crystal, space group, system, functional, result, experiment
orthorhombic CoFe, No. 65, -, DFT (PBEsol), average volume per atom 11.0 Å³/atom, CoFe (Pm-3m): volume 11.66 Å³/atom (diffraction)
orthorhombic LaSi, No. 63, -, LAK, density of states N(E) averaged over approximately EF ± 0.4 eV 0.638 states/eV per atom, -
rhombohedral NaNbO3, No. 161, "(11-20)-oriented surface, 8.1 Å thin film", DFT-LDA, ionization potential (IP) 7.48 eV, -
Hf3ZrNb4N8, P-6m2, "neutral N vacancy (next to 3 Hf and 3 Nb), 32-atom cell", DFT (PBEsol), density of states N(E) averaged over approximately EF ± 0.4 eV 0.377 states/eV per atom, -